Computed values

Formula & Space group & Case & Theory & Atomic volume [Å^3/atom] & measured \\
\hline
TaNb3N4 & C2/m & - & DFT-r2SCAN & 11 & - \\
Sc₂Co₃Si & P6₃/mmc & - & HSE12s & 13 & volume 13.96 Å³/atom (diffraction) \\
NbRu2Ag & P4/mmm & - & PET-OMat-S (machine-learned potential) & 15 & - \\
CrB-type scandium monosilicide & Cmcm & P = 2 GPa & CHGNet 0.3.0 (machine-learned potential) & 18 & - \\
La₂FeHgO₆ & R3̄ & R3̄ atomic arrangement with 57% mixed pairs & DFT-PBEsol & 13 & - \\
MgNi₂O₄ & I4₁/a & antiferromagnetic order between adjacent (001) planes & DFT-PBEsol & 10 & - \\
C₁₀H₁₈ & P2₁/c & P = 0.5 GPa & r²SCAN+D3(BJ) & 7 & C10H18 (P21/c) at ambient pressure: volume 8.67 Å³/atom (150 K, diffraction) \\
palladium diselenide & Pa3̄ & - & PBEsol+D3(BJ)-ATM & 19 & PdSe2 (Pbca): volume 21.20 Å³/atom (diffraction) \\
Al₃GaBP₅ & Cm & uniaxial [001] strain of +2% & PET-OMat-S+D3(BJ) (machine-learned potential) & 18 & - \\
Ba₂CoAgN & P4/mmm & - & MACE-MPA-0 (machine-learned potential) & 25 & - \\
GaAl₆P₆Sb & R3m & - & PET-OMAD-S (machine-learned potential) & 21 & - \\
ordered In₀.₄Ga₀.₆As & Cm & - & DFT-PBEsol & 25 & - \\